[HSE06] Cu2TlAlOSe3 (P1, #1): theoretical band gap E_g = 0.6 eV
[MGGAC] LiAlSe2 (I-42d): theoretical band gap E_g = 4.1 eV; vs expt.: LiAlSe2 (Pna21): band gap 3.6 eV (powder, optical band gap)